Calculated properties

compound; space group; system; measured; method; result
InSn; P4/mmm; -2% uniaxial strain along [100]; -; SevenNet-0 (machine-learned potential); lowest optical phonon frequency at Γ (imaginary shown as negative) 16.59 cm^-1
monoclinic Ga3AlP3As; Cm; -; -; HSE; calculated minimum direct energy gap 2.360 eV
SnSi7; P-4m2; -; -; GGA-PBEsol; calculated band gap 0.17 eV
tetragonal diplatinum silicide (Pt2Si); I4/mmm; -1% strain applied along the [001] axis; Pt2Si (I4/mmm): resistivity 35.2 μΩ cm (film, 295 K, four-point probe); r²SCAN; electron-phonon resistivity at 300 K 4.3 uOhm cm